Computed values

* Ge2Nb2O7 (C2/m): hybrid DFT (HSE06) cell volume per atom 15.9 Å3/atom
* cubic SrSnO3 (Pm-3m): DFT (PBEsol) cell volume per atom 13.3 Å3/atom; vs observed: SrSnO3 (Pnma): volume = 13.13 Å³/atom (diffraction)
* Y2C3 (I-43d): DFT (r2SCAN) cell volume per atom 14.0 Å3/atom
* BiSnS (C2/m), P = 3 GPa: vdW-DF-cx cell volume per atom 27.6 Å3/atom
* YTi2N3 (I4/mmm), -1% biaxial strain in the (001) plane: DFT (r2SCAN) cell volume per atom 11.1 Å3/atom
* AuInSc2Se4 (P2/m): DFT (r2SCAN) cell volume per atom 23.9 Å3/atom
* PbAuPdZr (F-43m): DFT (r2SCAN) cell volume per atom 19.8 Å3/atom
* Sn3AgAu4Ca2 (P-4m2): PET-OMat-S (machine-learned potential) cell volume per atom 24.3 Å3/atom